DFT results

* monoclinic Ag₃Zn₃InSn (Pm): SevenNet-0 (machine-learned potential) shear modulus (Hill average) 9.17 GPa, Young's modulus (Hill average) 26.18 GPa, Poisson's ratio (Hill average) 0.427, longitudinal speed of sound in a polycrystal 2.996 km/s, transverse speed of sound in a polycrystal 1.069 km/s, elastic Debye temperature 134.4 K
* fcc Ir: SevenNet-l3i5 (machine-learned potential) shear modulus (Hill average) 122.7 GPa, Young's modulus (Hill average) 329.9 GPa, elastic constant C11 461.6 GPa, elastic constant C12 300.5 GPa, elastic constant C44 162.6 GPa, Poisson's ratio (Hill average) 0.345; vs experiment: shear modulus = 220 GPa (298 K), Young's modulus = 520 GPa (fcc), C11 = 600 GPa (single crystal, 294 K), C12 = 242 GPa (single crystal, 300 K), C44 = 262 GPa (fcc), Poisson's ratio = 0.26
* trigonal NbTa₂ (P3̄m1): PET-OMat-S (machine-learned potential) shear modulus (Hill average) 30.24 GPa, Young's modulus (Hill average) 85.90 GPa, elastic constant C11 218.1 GPa, elastic constant C12 162.9 GPa, elastic constant C13 158.2 GPa, elastic constant C33 218.9 GPa
* monoclinic In₂GeSnO₇ (Cm): MACE-MPA-0 (machine-learned potential) shear modulus (Hill average) 41.17 GPa, Young's modulus (Hill average) 108.4 GPa, Poisson's ratio (Hill average) 0.316, longitudinal speed of sound in a polycrystal 5.221 km/s, transverse speed of sound in a polycrystal 2.708 km/s, elastic Debye temperature 371.5 K
* orthorhombic TiVGe₂ (Pmmm): PET-MAD-S 1.6 (machine-learned potential) shear modulus (Hill average) 48.76 GPa, Young's modulus (Hill average) 129.8 GPa, Poisson's ratio (Hill average) 0.331, longitudinal speed of sound in a polycrystal 5.358 km/s, transverse speed of sound in a polycrystal 2.695 km/s, elastic Debye temperature 364.1 K
* Rb2P3 (Fmmm): PBE shear modulus (Hill average) 8.16 GPa, Young's modulus (Hill average) 20.68 GPa, Poisson's ratio (Hill average) 0.267, longitudinal speed of sound in a polycrystal 3.115 km/s, transverse speed of sound in a polycrystal 1.757 km/s
* orthorhombic Ta₅VC₆ (Pmmm): PET-MAD-S 1.6 (machine-learned potential) shear modulus (Hill average) 152.2 GPa, Young's modulus (Hill average) 380.7 GPa
* alpha-CsSnI₃ (Pm3̄m): PBEsol+D3(BJ) (remark: doubtful: differences from other cells or methods may come from unequal k-meshes, smearings or other settings) shear modulus (Hill average) 9.08 GPa, Young's modulus (Hill average) 23.70 GPa, elastic constant C11 50.48 GPa, elastic constant C12 5.10 GPa, elastic constant C44 4.38 GPa
* trigonal Hg₂ZnS₂Se (P3m1): PBE (remark: doubtful) shear modulus (Hill average) 16.69 GPa, Young's modulus (Hill average) 45.13 GPa, elastic constant C11 72.19 GPa, elastic constant C12 37.87 GPa, elastic constant C13 36.22 GPa, elastic constant C33 95.48 GPa
* cubic ordered Ge₀.₅Si₀.₅O₂ (F4̄3m): MACE-MPA-0 (machine-learned potential) shear modulus (Hill average) 42.27 GPa, Young's modulus (Hill average) 114.3 GPa, elastic constant C11 158.3 GPa, elastic constant C12 113.1 GPa, elastic constant C44 64.23 GPa, Poisson's ratio (Hill average) 0.351
* Ru2FeTa (Fm-3m): PET-OMat-S (machine-learned potential) shear modulus (Hill average) 87.78 GPa, Young's modulus (Hill average) 233.2 GPa, elastic constant C11 315.9 GPa, elastic constant C12 181.6 GPa, elastic constant C44 105.0 GPa, Poisson's ratio (Hill average) 0.328
* trigonal Se (P3₂21): PBE+D3(BJ) (remark: doubtful: it relaxed to a cell whose proportions differ from the given one's by over 8%) shear modulus (Hill average) 19.13 GPa, Young's modulus (Hill average) 46.71 GPa, elastic constant C11 36.17 GPa, elastic constant C12 9.44 GPa, elastic constant C13 27.33 GPa; vs experiment: shear modulus = 9 GPa, Young's modulus = 23.4 GPa (trigonal, isotropic value calculated from elastic data), C11 = 19.8 GPa (single crystal), C12 = 7.3 GPa (trigonal, single crystal, 298 K), C13 = 20.2 GPa (at room temperature, on a single crystal)
* wurtzite LiF (P6₃mc): PBE shear modulus (Hill average) 22.01 GPa, Young's modulus (Hill average) 57.92 GPa, elastic constant C11 83.74 GPa, elastic constant C12 41.66 GPa, elastic constant C13 37.55 GPa; vs experiment: LiF (Fm-3m): shear modulus = 48.9 GPa (298 K, Hill average of single-crystal elastic constants, ultrasonic), Young's modulus = 112 GPa
* monoclinic WMo₂GeSi₅ (Cm): MACE-MPA-0 (machine-learned potential) shear modulus (Hill average) 175.1 GPa, Young's modulus (Hill average) 425.7 GPa, Poisson's ratio (Hill average) 0.216, longitudinal speed of sound in a polycrystal 7.838 km/s, transverse speed of sound in a polycrystal 4.719 km/s, elastic Debye temperature 647.5 K
* cubic TiAl₃N₄ (P4̄3m): PET-MAD-S 1.6 (machine-learned potential) shear modulus (Hill average) 118.5 GPa, Young's modulus (Hill average) 296.7 GPa, elastic constant C11 304.6 GPa, elastic constant C12 146.6 GPa, elastic constant C44 155.5 GPa
* tetragonal ordered RbCl₀.₈I₀.₂ (P4/mmm): PBE shear modulus (Hill average) 4.85 GPa, Young's modulus (Hill average) 12.64 GPa, elastic constant C11 17.91 GPa, elastic constant C12 8.21 GPa, elastic constant C13 3.64 GPa
* trigonal ordered CuIn₀.₅Ga₀.₅O₂ (P3̄m1): PBE shear modulus (Hill average) 41.63 GPa, Young's modulus (Hill average) 112.9 GPa, elastic constant C11 171.6 GPa, elastic constant C12 78.19 GPa, elastic constant C13 94.98 GPa
* monoclinic In₄Al₄NP₇ (Cm): SevenNet-0 (machine-learned potential) shear modulus (Hill average) 28.22 GPa, Young's modulus (Hill average) 74.77 GPa, Poisson's ratio (Hill average) 0.325, Vickers hardness (empirical estimate) 4.261 GPa, longitudinal speed of sound in a polycrystal 5.380 km/s, transverse speed of sound in a polycrystal 2.741 km/s
* AlBNSb (R3m): PET-OMat-S (machine-learned potential) shear modulus (Hill average) 61.09 GPa, Young's modulus (Hill average) 153.5 GPa, elastic constant C11 217.0 GPa, elastic constant C12 55.78 GPa, elastic constant C13 39.38 GPa, elastic constant C33 243.5 GPa
* YScInN3 (Imm2): PET-MAD-S 1.6+D3(BJ) (machine-learned potential) shear modulus (Hill average) 111.5 GPa, Young's modulus (Hill average) 278.4 GPa, Poisson's ratio (Hill average) 0.249, longitudinal speed of sound in a polycrystal 7.268 km/s, transverse speed of sound in a polycrystal 4.203 km/s, elastic Debye temperature 594.6 K
* monoclinic KScAu₂Al₂ (Cm): PET-OMat-S (machine-learned potential) shear modulus (Hill average) 17.72 GPa, Young's modulus (Hill average) 47.00 GPa
* Sn3N4 (P31c): r2SCAN shear modulus (Hill average) 48.35 GPa, Young's modulus (Hill average) 128.6 GPa, elastic constant C11 193.5 GPa, elastic constant C12 96.24 GPa, elastic constant C13 89.15 GPa; vs experiment: Sn3N4 (γ, spinel, Fd-3m): shear modulus = 64 GPa (nanoindentation)
* Ag3Hg (Pm-3m): MACE-MPA-0 (machine-learned potential) shear modulus (Hill average) 19.98 GPa, Young's modulus (Hill average) 55.01 GPa, elastic constant C11 88.89 GPa, elastic constant C12 66.78 GPa, elastic constant C44 29.69 GPa, Poisson's ratio (Hill average) 0.376
* rhombohedral ordered ScIn₀.₅Ga₀.₅O₃ (R3): SevenNet-l3i5 (machine-learned potential) shear modulus (Hill average) 69.26 GPa, Young's modulus (Hill average) 182.7 GPa, elastic constant C11 286.6 GPa, elastic constant C12 142.1 GPa, elastic constant C13 109.8 GPa, elastic constant C33 233.9 GPa